Computed values

## spinel zinc gallate (Fd-3m)
DFT (r2SCAN) results
hole self-trapping energy: 0.20 eV
depth of the self-trapped hole's level: 0.94 eV

## Hg3GeO2F6 (P-3m1), (10-11) slab
HSE06, as a correction to r2SCAN+rVV10 results
ionisation energy by HSE06 at the most stable face: 8.90 eV
electron affinity by HSE06: 5.39 eV

## Al3Pd2Ba (Cmcm)
r2SCAN+rVV10 results
volume: 20.0 Å³ per atom

## BeCu7 (Fm-3m), (111) slab
DFT (r2SCAN) results
surface energy: 1.59 J/m²

## Al4Bi2O9 (Pbam)
the study of doping limits (r2SCAN, against HSE06's band edges) results
n-type doping limit below the conduction-band bottom: 0.77 eV
p-type doping limit above the valence-band top: 0.60 eV

## Co4Mg9Y11 (Cmmm), (100) slab
DFT (r2SCAN) results
work function: 3.09 eV

## Al2GdSi2 (P-3m1)
DFT (r2SCAN) results
shear modulus: 44 GPa
Young's modulus: 113 GPa

## NiMg11Y (C2/m), (010) slab
the study of adsorption in HSE06+D4 (starting from r2SCAN's structures) results
adsorption energy of OH by HSE06+D4: -1.70 eV
adsorption energy of Cl by HSE06+D4: -2.26 eV
adsorption energy of Cl less that of OH by HSE06+D4: -0.56 eV

## layered hexagonal MoMgN2, (10-10) slab
HSE06, as a correction to r2SCAN results
remark: about 0.4 eV more on a face of like energy
ionisation energy by HSE06: 3.07 eV
electron affinity by HSE06: 1.82 eV

## TaHf2Si2 (P4/mbm), (201) slab
RPBE results
adsorption energy of whole CO in RPBE: -2.10 eV

## Ba2HfO4 (I4/mmm)
an estimate of Ce³⁺'s light (PBEsol ΔSCF and a learned potential's force constants) results
estimated Stokes shift of Ce³⁺: 0.34 eV
estimated width of each of Ce³⁺'s two emission bands at 300 K: 239 meV

## Ir2La3 (R-3)
linear response in LDA results
largest Stoner factor: 0.62